Simulation summary

Crystal	Symmetry	Case	Theory	Remark	Result	measured
Na2Pb2Cl3I3	P-4m2	at 2 GPa	DFT (PBE)	-	orientationally averaged effective hole mass (harmonic average) 0.524 m_0	-
Pb2GeSn	P3m1	-	r2SCAN meta-GGA	-	mean atomic volume 35.1 A^3/atom	-
willemite-II Si3N4	I-43d	-1.5% biaxial strain in the (001) plane, other dimensions held	DFT (PBEsol)	-	E_strained − E_unstrained 7.941 meV per atom; average of the two in-plane principal stresses (tension taken as positive) -9.045 GPa	-
cubic Cs2AgSbBr6	-	-	DFT (PBE)	-	calculated band gap 0.87 eV	band gap 1.64 eV (double perovskite, indirect)
perovskite MgGeO3	-	biaxially strained by +1% in the (001) plane	DFT (PBEsol)	-	E_strained − E_unstrained 2.151 meV per atom; average of the two in-plane principal stresses (tension taken as positive) 4.041 GPa	-
Hf2SeTe3	Pm	-	r2SCAN meta-GGA	-	formation energy from the elements -1.13 eV atom⁻¹	-
Ti7C3N4	I4mm	-	PET-OMat-S (machine-learned potential)	-	formation energy from the elements -1.42 eV atom⁻¹	-
Cd2HgTe3	I-4m2	-2.4% (001) biaxial strain, out-of-plane dimension fixed	Stillinger-Weber (force field)	-	E_strained − E_unstrained 11.95 meV per atom; average of the two in-plane principal stresses (tension taken as positive) -2.461 GPa	-
C15 ZrZn2	Fd-3m	at 5 GPa	DFT-LDA	-	density of states N(E) averaged over approximately E_F ± 0.2 eV 1.196 states/eV per atom	-
hexagonal ZnSe	-	-	DFT (PBEsol)	-	mean atomic volume 22.3 A^3/atom	volume 22.39 Å³/atom (diffraction)
Ta2O5	Cmmm	-	DFT (PBE)	-	calculated band gap 2.17 eV	Ta2O5 (phase not stated): band gap 3.9 eV
BaPb3	R-3m	-	revTPSS	-	density of states N(E) averaged over approximately E_F ± 0.4 eV 0.514 states/eV per atom	-
RuV3O8	Cmmm	-1.5% uniaxial deformation along [001]	PET-OMat-S (machine-learned potential)	doubtful: it relaxed to a cell whose proportions differ from the given one's by over 8%	E_strained − E_unstrained 1.579 meV per atom; axial stress under uniaxial loading (tensile positive) -3.217 GPa	-
InAuS3	Cc	biaxially strained by +1.5% in the (001) plane	DFT-LDA	doubtful	orientationally averaged effective hole mass (harmonic average) 1.425 m_0	-
In2Ga3P5	C2	-	DFT (PBE)	-	formation energy from the elements -0.35 eV atom⁻¹	-
Sb2Te3	-	two-dimensional structure	PBE0@PBE	-	calculated band gap 1.76 eV	-